Simulation summary

hexagonal PdLaSb (P63/mmc) | HSE06 | calculated band gap: 0.00 eV
tetragonal Pd2Ti (I4/mmm), at 10 GPa | r2SCAN | volume: 14.5 Å³/atom
rhombohedral americium antimonide (R-3m) | HSE06 | density of states within about 0.4 eV of the Fermi level: 0.785 states/eV per atom | largest spin moment on one atom: 6.424 μB
rhombohedral lanthanum cobaltite | r2SCAN | volume: 11.0 Å³/atom; vs experimental value: LaCoO3 (Pm-3m): volume 11.15 Å³/atom (diffraction)
orthorhombic titanium orthosilicate (Cmmm) | LDA | volume: 8.8 Å³/atom
trigonal In2Pd4Mg3 (P-3m1) | MACE-MPA-0 (machine-learned potential) | lowest optical phonon at the zone centre (negative if imaginary): 51.68 cm⁻¹
tetragonal AuMgBa (P4/nmm) | sX-LDA | density of states within about 0.2 eV of the Fermi level: 0.650 states/eV per atom
tetragonal Cu2La3O7 (I4/mmm) | r2SCAN | density of states within about 0.4 eV of the Fermi level: 0.201 states/eV per atom
TiTa2NiSi4 (Pm) | r2SCAN | calculated band gap: 0.00 eV
rhombohedral Li2SiTeO6 (R3) | MS2 | calculated smallest direct gap: 4.462 eV
cubic NiCo (Pm-3m) | mBEEF | volume: 11.1 Å³/atom
cubic Pt6Zr2B (Fm-3m) | MACE-MPA-0 (machine-learned potential) (remark: doubtful: the cell is unstable against strain in DFT) | elastic constant C11: 250.1 GPa | elastic constant C12: 165.7 GPa | elastic constant C44: -15.73 GPa